Crystal & Space group & System & Theory & Volume [Å³/atom] & observed \\
\hline
Er2Mn5Fe6Co6 & R-3m & - & DFT (PBE) & 13 & - \\
Cr2S3 & R-3, #148 & +0.8% [0001] uniaxial strain & CHGNet 0.3.0 (machine-learned potential) & 18 & - \\
C15 Laves phase BaPd2 & - & - & DFT (PBE) & 22 & - \\
Al10ReTa & P312, #149 & - & DFT-LDA & 15 & - \\
Ag3In & P-3m1, #164 & +2.4% isotropic strain within the (0001) plane & DFT-LDA & 18 & unstrained Ag3In (Pm-3m): volume 17.79 Å³/atom (diffraction) \\
AlAs5In6Sb2 & Cm, #8 & - & DFT (PBEsol) & 29 & - \\
14H-SiC & P3m1 & +0.8% uniaxial strain along [1-100] & DFT (PBEsol) & 10 & unstrained SiC (P3m1): volume 10.35 Å³/atom (diffraction) \\
ZrNb3Si4 & Pm & - & PET-MAD-S 1.6 (machine-learned potential) & 16 & - \\
Ba2O6PbSn & Fm-3m, #225 & - & RPBE & 16 & - \\
Co3Ni2Si10 & C2/m, #12 & -3% isotropic strain within the (001) plane & PET-OMat-S (machine-learned potential) & 13 & - \\
HgSO4 & Pmn21 & - & SevenNet-l3i5 (machine-learned potential) & 14 & volume 12.59 Å³/atom (diffraction) \\
ClCsGeI2 & Pmmm, #47 & - & PET-OMAD-S (machine-learned potential) & 36 & - \\
2H-ScCuO2 & P63/mmc & at 3 GPa & LAK & 13 & ScCuO2 (P63/mmc) at ambient pressure: volume 12.78 Å³/atom (11 K, diffraction) \\
MoReS3Te & P3m1, #156 & -1.5% isotropic strain within the (0001) plane & PBE+D3(BJ) & 18 & - \\
CaEuMn4P4 & P2/m, #10 & -0.8% isotropic strain within the (001) plane & DFT (PBE) & 17 & - \\
FHLa & F-43m, #216 & 12 GPa & r2SCAN meta-GGA & 14 & - \\
KOSTi & Pmm2, #25 & - & DFT (PBE) & 22 & - \\
ordered Ge0.5Si0.5 & Fm-3m, #225 & - & r2SCAN meta-GGA & 18 & - \\
Co2NiPt & Pmmm, #47 & - & EAM (force field) & 12 & - \\
VW3 & Cmmm, #65 & +2.4% isotropic strain within the (010) plane & DFT (PBEsol) & 15 & - \\
ordered InP0.25As0.75 & Cm, #8 & - & SevenNet-0 (machine-learned potential) & 29 & - \\
CdS & P63mc, #186 & - & PET-OMat-S+D3(BJ) (machine-learned potential) & 25 & CdS (F-43m): volume 24.81 Å³/atom (diffraction) \\
GaAlS3 & R-3 & - & SevenNet-l3i5 (machine-learned potential) & 18 & - \\
C5GeSi2 & Cm, #8 & +2% [100] uniaxial strain & r2SCAN meta-GGA & 10 & - \\